Within PBEsol, In5AlP6 (#25) is found to have an elastic Debye temperature θD of 317.6 K.

The (1 1 0) facet of zinc-blende SiGe (7.8 Å thick hydrogen-passivated film) was studied in PET-OMAD-S (machine-learned potential), where its surface formation energy with respect to the bulk and H2 molecules equals 0.227 J/m^2.

Within PBEsol, NiCu (#187) is found to have a lattice constant a of 2.464 Å, a length of lattice vector c of 4.094 Å, a crystal density of 9.433 g/cm3, an average nearest-neighbor distance of 2.464 Å and a shortest interatomic contact of 2.464 Å.

Within MACE-MPA-0 (machine-learned potential), In6AlGaP8 (#6) is found to have a ΔHf of -0.28 eV atom⁻¹.

Sr3Ti2RuO9 (#164) was studied in PBE (remark: doubtful: it includes the strain energy of another functional's geometry), where its ΔHf equals -2.71 eV atom⁻¹.

The (0 1 0) facet of TiNbSiGe (#8) (t_film = 9.1 Å) was studied in PBE, where its DOS within ~0.2 eV of EF equals 0.543 states/eV per atom.

Within optB88-vdW, the (0 0 1) facet of NbPS (#71) (t_film = 12.0 Å) is found to have a work function of 5.38 eV.

In the lab, Co (P63/mmc) shows a volume of 11.08 Å³/atom (diffraction). hcp Co (P63/mmc) was studied in PBE, where its mean atomic volume equals 10.9 Å³/atom.